GGA-PBEsol predicts that AlGa3O4 (C2, no. 5) has a static dielectric constant κ of 15.3.
r²SCAN gives 27R-SiC (R3m) (+2% uniaxial strain along [0001]) a static dielectric constant κ of 10.0. As measured, unstrained SiC (6H, P63mc) has a static permittivity of 9.7 (298 K).
r2SCAN+D3(BJ) predicts that MgO (P4_2/mnm, no. 136) has a static dielectric constant κ of 5.4. As measured, MgO (Fm-3m) has a static permittivity of 9.6 (298 K, dc).
r²SCAN predicts that Sn3PO4F3 (R3) has a static dielectric constant κ of 16.0.
r²SCAN predicts that SrAg2GeS3Se (P1) (remark: doubtful) has a static dielectric constant κ of 13.7.
GGA-PBEsol gives gamma-Ca2SiO4 (Pnma) a static dielectric constant κ of 8.2.
r²SCAN predicts that CsICl2 (P6_3/mmc, no. 194) has a static dielectric constant κ of 5.4.
LDA predicts that CsAcSe2 (P6_3/mmc, no. 194) (on the lattice of CsAcS2) has a static dielectric constant κ of 10.7.
r²SCAN predicts that CsMg4PAs2 (P4/mmm, no. 123) (at 4.5 GPa) has a static dielectric constant κ of 10.5.
GGA-PBEsol predicts that Rb2PtTe2 (Immm, no. 71) has a static dielectric constant κ of 10.6.
GGA-PBEsol predicts that Zn4SeS3F4 (P1) has a static dielectric constant κ of 5.8.
r²SCAN gives SrSc2HfO6 (R-3, no. 148) a static dielectric constant κ of 14.4.
GGA-PBEsol predicts that RbMgH3 (R-3m, no. 166) has a static dielectric constant κ of 8.3.
GGA-PBEsol gives MgHf2O5 (Cmcm, no. 63) a static dielectric constant κ of 12.2.
GGA-PBEsol predicts that SrV2O6 (C2/m, no. 12) (+1.6% biaxial strain in the (010) plane) has a static dielectric constant κ of 21.4.
r2SCAN+D3(BJ)-ATM gives 9R-ZnS a static dielectric constant κ of 8.3. In experiments on ZnS (F-43m), the static permittivity is 8.9 (300 K, oscillator fit to infrared reflectivity).